DFT results

SrHSI (P63mc); HSE; V/N: 30.8 Å^3/atom
ordered C<sub>2</sub>Si<sub>0.5</sub>Ge<sub>2.5</sub> (Cm); HSE; V/N: 13.4 Å^3/atom
CsN<sub>3</sub> (R-3m); r²SCAN; V/N: 27.8 Å^3/atom
Y<sub>2</sub>HfO<sub>5</sub> (C2/c); SevenNet-0 (machine-learned potential); V/N: 14.5 Å^3/atom
ordered Ti<sub>0.5</sub>Zr<sub>0.5</sub>B<sub>2</sub> (P6/mmm); GGA-PBEsol; V/N: 9.2 Å^3/atom
Ti<sub>6</sub>Zn<sub>2</sub>Al<sub>3</sub>In (I4mm); r²SCAN; V/N: 16.2 Å^3/atom
Li<sub>2</sub>CdI<sub>4</sub> (Cmmm); GGA-PBEsol; V/N: 30.0 Å^3/atom
Sr<sub>2</sub>PdO<sub>4</sub> (Cmmm); SCAN+rVV10; V/N: 16.6 Å^3/atom
SnPb<sub>3</sub>C<sub>2</sub>Ge<sub>2</sub> (Pmm2), +0.8% biaxial strain in the (001) plane; GGA-PBEsol; V/N: 24.1 Å^3/atom
SnGeSi<sub>4</sub> (P3m1), at 4 GPa; r²SCAN; V/N: 21.7 Å^3/atom
Zr<sub>3</sub>In (Pm-3n); r²SCAN; V/N: 22.5 Å^3/atom [experiment: Zr3In (Pm-3m): volume = 22.18 Å³/atom (diffraction)]
ordered Ta<sub>0.5</sub>Nb<sub>0.5</sub>Te (P-62m); HSE; V/N: 21.0 Å^3/atom
BaIrNiGa (R3m); GAM; V/N: 23.5 Å^3/atom
Sr<sub>2</sub>PbGeO<sub>4</sub> (Pmm2); GGA-PBEsol; V/N: 20.0 Å^3/atom
IrPdNi2Si2 (P4mm); r²SCAN; V/N: 12.3 Å^3/atom
K<sub>2</sub>AlGaTe<sub>4</sub> (I-42m); GGA-PBEsol; V/N: 31.1 Å^3/atom